Crystal  Symmetry  System  Functional  Remark  Result  measured
rhombohedral Sn2CGe  #160  -  optB88-vdW  -  mean density of states in a window of roughly ±0.2 eV centred on EF 0.193 states/eV per atom; average band velocity magnitude at EF 4.531 10⁵ m/s  -
rhombohedral MoNbCN  #160  -  PBE  -  mean density of states in a window of roughly ±0.2 eV centred on EF 0.394 states/eV per atom  -
LuAu2In  Fm-3m  -  LDA+SOC  -  mean density of states in a window of roughly ±0.2 eV centred on EF 0.397 states/eV per atom; average band velocity magnitude at EF 8.682 10⁵ m/s  -
orthorhombic SnAl2  #71  +1.6% biaxial strain in the (010) plane  PBE  -  mean density of states in a window of roughly ±0.2 eV centred on EF 0.470 states/eV per atom; average band velocity magnitude at EF 13.67 10⁵ m/s; average of the two in-plane principal stresses (tension taken as positive) 1.225 GPa  -
tetragonal ZrTaC2  #123  -  LAK  -  mean density of states in a window of roughly ±0.2 eV centred on EF 0.263 states/eV per atom; average band velocity magnitude at EF 8.306 10⁵ m/s  -
B20 manganese monogermanide  -  -  PBEsol  doubtful  mean density of states in a window of roughly ±0.2 eV centred on EF 0.658 states/eV per atom  -
Mo2GaC MAX phase  #194  -  BLYP  -  mean density of states in a window of roughly ±0.2 eV centred on EF 0.560 states/eV per atom  -
MoReS4  P-6m2  -  WC  -  mean density of states in a window of roughly ±0.2 eV centred on EF 0.606 states/eV per atom  -
tetragonal ZrVN2  #123  -  revTPSS  -  mean density of states in a window of roughly ±0.2 eV centred on EF 0.626 states/eV per atom; average band velocity magnitude at EF 4.052 10⁵ m/s; spin polarization P close to the Fermi level 45.11 %; largest on-site spin moment 1.265 Bohr magnetons  -
monoclinic NiFe  #8  -  PBE  -  mean density of states in a window of roughly ±0.2 eV centred on EF 0.793 states/eV per atom; spin polarization P close to the Fermi level -57.97 %; largest on-site spin moment 2.700 Bohr magnetons  Fe0.5Ni0.5 (alloy, Fm-3m): ordered moment = 2.54 μB (single crystal, for Fe, 300 K, disordered, neutron scattering)
FePtPdNi  Pmmm  -  LAK  -  mean density of states in a window of roughly ±0.2 eV centred on EF 0.533 states/eV per atom; average band velocity magnitude at EF 4.287 10⁵ m/s; spin polarization P close to the Fermi level -61.94 %; largest on-site spin moment 3.475 Bohr magnetons  -
Cr2HfZrN4  P2/m  -  r2SCAN  -  mean density of states in a window of roughly ±0.2 eV centred on EF 0.215 states/eV per atom; spin polarization P close to the Fermi level -64.09 %; largest on-site spin moment 2.435 Bohr magnetons  -
hexagonal Tl3Mg  #194  -3% uniaxial strain along [11-20]  r2SCAN  doubtful  mean density of states in a window of roughly ±0.2 eV centred on EF 0.441 states/eV per atom  -
rhombohedral cobalt aluminide (CoAl)  #166  -1.5% uniaxial strain along [11-20]  PBEsol  -  mean density of states in a window of roughly ±0.2 eV centred on EF 0.904 states/eV per atom; average band velocity magnitude at EF 3.442 10⁵ m/s; spin polarization P close to the Fermi level -26.57 %; largest on-site spin moment 0.634 Bohr magnetons; energy relative to the unstrained structure 1.543 meV per atom; uniaxial tensile stress (negative in compression) -2.762 GPa  -
rhombohedral GeAs2S2Te2  #160  at 1.5 GPa  LDA  doubtful  mean density of states in a window of roughly ±0.2 eV centred on EF 0.119 states/eV per atom  -
orthorhombic ZrMoH  #38  -  PBE  -  mean density of states in a window of roughly ±0.2 eV centred on EF 0.602 states/eV per atom; average band velocity magnitude at EF 5.073 10⁵ m/s  -
Al2MnCu  P4/mmm  -  r2SCAN  -  mean density of states in a window of roughly ±0.2 eV centred on EF 0.382 states/eV per atom; average band velocity magnitude at EF 5.399 10⁵ m/s; spin polarization P close to the Fermi level -16.57 %; largest on-site spin moment 2.919 Bohr magnetons  -
cubic SnSi2  #225  -  PW91  -  mean density of states in a window of roughly ±0.2 eV centred on EF 0.605 states/eV per atom; average band velocity magnitude at EF 10.47 10⁵ m/s; energy per atom referenced to the P-3m1 structure 551.4 meV per atom  -
fcc Ir  Fm-3m  -  r2SCAN  -  mean density of states in a window of roughly ±0.2 eV centred on EF 0.893 states/eV per atom; average band velocity magnitude at EF 8.038 10⁵ m/s; isotropic shear modulus μ (Hill approximation) 235.9 GPa; E_VRH 586.2 GPa; C11 632.2 GPa; C12 253.0 GPa  shear modulus = 214 GPa, Young's modulus = 528 GPa (fcc, 293 K), C11 = 580 GPa (single crystal, 300 K), C12 = 242 GPa (single crystal, 300 K)
tetragonal ordered Cs0.5Rb0.5  #123  +3% biaxial strain in the (100) plane  LDA  -  mean density of states in a window of roughly ±0.2 eV centred on EF 1.010 states/eV per atom; average band velocity magnitude at EF 4.621 10⁵ m/s; energy relative to the unstrained structure 3.047 meV per atom; average of the two in-plane principal stresses (tension taken as positive) 0.168 GPa  -
TaMo  Cmmm  -  LDA  -  mean density of states in a window of roughly ±0.2 eV centred on EF 0.709 states/eV per atom; average band velocity magnitude at EF 6.618 10⁵ m/s  -
Hf2Fe4SnC  P4/mmm  -  PBE  doubtful: the average over energy may be far from the value at the Fermi level itself, and can even change the other way  mean density of states in a window of roughly ±0.2 eV centred on EF 0.206 states/eV per atom  -
monoclinic ordered Hf0.5Ti0.5Mo  #10  -  PBEsol  -  mean density of states in a window of roughly ±0.2 eV centred on EF 1.098 states/eV per atom  -
TiCrN  P3m1  -  PBE  doubtful: the average over energy may be far from the value at the Fermi level itself, and can even change the other way  mean density of states in a window of roughly ±0.2 eV centred on EF 0.456 states/eV per atom  -
tetragonal TaMo2W4Al  #123  -  LDA (VWN)  -  mean density of states in a window of roughly ±0.2 eV centred on EF 0.768 states/eV per atom  -
tetragonal CuPO2  #99  -  PBE  -  mean density of states in a window of roughly ±0.2 eV centred on EF 0.353 states/eV per atom; average band velocity magnitude at EF 4.505 10⁵ m/s  -
tetragonal Au2CuIn  #123  +3% biaxial strain in the (001) plane, other dimensions held  PBE  -  mean density of states in a window of roughly ±0.2 eV centred on EF 0.307 states/eV per atom; average band velocity magnitude at EF 11.13 10⁵ m/s; average of the two in-plane principal stresses (tension taken as positive) 5.405 GPa  -
hexagonal LaPd2Al3  #191  -  r2SCAN  -  mean density of states in a window of roughly ±0.2 eV centred on EF 0.436 states/eV per atom; isotropic shear modulus μ (Hill approximation) 57.97 GPa; E_VRH 148.6 GPa; C11 181.3 GPa; C12 67.09 GPa; C13 79.36 GPa  -
rhombohedral Ag3NiAl4  #146  -  r2SCAN+rVV10  -  mean density of states in a window of roughly ±0.2 eV centred on EF 0.237 states/eV per atom  -
RhAg2Cu2Al5  Cm  -  PBE  -  mean density of states in a window of roughly ±0.2 eV centred on EF 0.262 states/eV per atom  -
trigonal HfVTiO6  #156  -  LDA  -  mean density of states in a window of roughly ±0.2 eV centred on EF 0.315 states/eV per atom; spin polarization P close to the Fermi level 100 %; largest on-site spin moment 0.813 Bohr magnetons  -
Ge3Si2C  Imm2  -  revTPSS  -  mean density of states in a window of roughly ±0.2 eV centred on EF 0.092 states/eV per atom  -